Crystal; Symmetry; Case; Functional; Remark; Result; experimental value
tetragonal YGa2AlN4; I-4m2; -; GGA-PBE; -; "density 5.838 g/cm³; mean distance to the nearest neighbour 2.040 Å; lattice constant a 4.589 Å; lattice constant c 8.412 Å; mean distance from the Ga site to its 6 nearest neighbours 2.221 Å"; -
K2NiF4-type La2NiO4; -; -; DFT-LDA; -; magnetic moment 0.06 μB/atom; -
NiSi; P63/mmc; -; GGA-PBEsol; -; formation energy -0.04 eV/atom; NiSi (Pnma): formation enthalpy -85.9 kJ/mol
Pb3STe2; I4/mmm; +0.8% biaxial strain in the (001) plane; GGA-PBE; -; calculated smallest direct gap 0.455 eV; -
orthorhombic SnSi2O6; C222; -; HSE03; -; calculated smallest direct gap 4.835 eV; -
tetragonal ordered Ge0.25Si0.75; P-4m2; (100) plane strained biaxially by +3.6%, remaining dimensions unchanged; r²SCAN; -; "energy relative to the unstrained cell 35.92 meV/atom; mean in-plane stress, positive in tension 7.137 GPa"; -
HfSnO4; P-3m1; -2% biaxial strain in the (0001) plane; HSE06@PBE; -; calculated smallest direct gap 4.223 eV; -
PtNiGeSi; Pmn21; +1% uniaxial strain along [010]; SevenNet-0 (machine-learned potential); -; volume 14.5 Å³/atom; -
trigonal zirconium diselenide; P-3m1; uniaxially strained by -2% along [1-100]; DFT-LDA; -; volume 23.6 Å³/atom; -
InGa3Al2Sb6; Cm; -; revTPSS; -; calculated smallest direct gap 0.228 eV; -
monoclinic HgMnSSe; Cm; +3% biaxial strain parallel to (001); GGA-PBEsol; doubtful: the gap is so narrow that the bands may be crossed or inverted; calculated band gap 0.05 eV; -
Bh CoPt; -; under an applied pressure of 6 GPa; MEAM (force field); -; volume 13.3 Å³/atom; CoPt (P4/mmm) at ambient pressure: volume 13.34 Å³/atom (diffraction)